Calculated properties

When B2 C2 Y1 in I4/mcm is calculated with DFT-HSE06, the V/N is 10.1 Å3/atom.
We ran DFT-PBEsol on alpha-tin(II) sulfide in Pnma (at 3 GPa) (remark: without LO-TO splitting) and found that its maximum zone-center phonon frequency (no LO-TO splitting) is 281 cm-1.
When Ga4 N1 P2 Sb1 in Pmm2 is calculated with PET-OMat-S (machine-learned potential), the Debye temperature derived from elastic moduli is 337.7 K.
When C2 Si1 Sn1 Ti4 in P-6m2 is calculated with MS2 (remark: doubtful: it includes the strain energy of another functional's geometry), the ΔHf is -0.80 eV/atom.
We ran HISS on KLi2F3 in Immm (+1.6% biaxial strain in the (010) plane, other dimensions held) and found that its computed band gap Eg is 10.44 eV.
We ran DFT-r2SCAN on anti-CdI2-type dititanium oxide in P-3m1 (-1% axial strain in the [1-100] direction) and found that its lowest ω_opt(Γ) (< 0 if imaginary) is 171.0 cm-1.
We ran DFT-PBEsol on BiSb3Ge2O10 in P1 and found that its directional harmonic mean hole mass ⟨1/mh*⟩⁻¹ is 2.288 m₀, its isotropic shear modulus μ (Hill approximation) is 32.83 GPa, its VRH-averaged elastic modulus E is 83.75 GPa, its maximum zone-centre phonon frequency ω_max of the modelled cell is 842.6 cm-1, its Poisson's ratio (Voigt–Reuss–Hill average) is 0.276 and its longitudinal acoustic velocity (polycrystalline average) is 4.092 km s⁻¹.
When SrCaSi in P42/mmc is calculated with rSCAN (remark: doubtful: it includes the strain energy of another functional's geometry), the ΔHf is -0.46 eV/atom.
We ran DFT-PBEsol on Al1 Cs1 F6 Zn1 in P312 and found that its static dielectric constant κ is 5.6.
We ran DFT-PBEsol on Ir4 Mg3 Nb1 in P4/mmm and found that its electrical resistivity at 300 K is 5.1 μΩ-cm.
When K2CsSbO4 in I-4 is calculated with DFT (LDA) (remark: without LO-TO splitting), the maximum zone-center phonon frequency (no LO-TO splitting) is 686 cm-1.
When Al2 Ga3 N2 P3 in R3m is calculated with r2SCAN-L, the V/N is 16.6 Å3/atom.
When As1 Sn1 Te2 Ti2 in P-4m2 is calculated with r2SCAN+D3(BJ), the density ρ is 7.240 g cm⁻³, the average nearest-neighbor distance is 2.855 angstrom, the a is 3.920 angstrom, the unit-cell parameter c is 8.128 angstrom and the mean Sn-site bond distance (CN = 8) is 2.812 angstrom.
When Mg3Sc4Hf in P4/mmm is calculated with rVV10 (remark: doubtful: it includes the strain energy of another functional's geometry), the ΔHf is -0.02 eV/atom.
When B2 CoGa in Pm-3m (+3% biaxial strain in the (111) plane) is calculated with GW (G0W0@PBEsol), the N(E) within ~0.2 eV of EF is 0.749 states/eV per atom and the average electron speed at the Fermi level is 2.158 10⁵ m/s.
We ran DFT-HSE06 on HfO2 in Pmn21 and found that its computed lowest direct bandgap is 5.723 eV. As measured, HfO2 (monoclinic, P21/c) has a smallest direct gap of 5.61 eV (powder, 300 K, diffuse reflectance).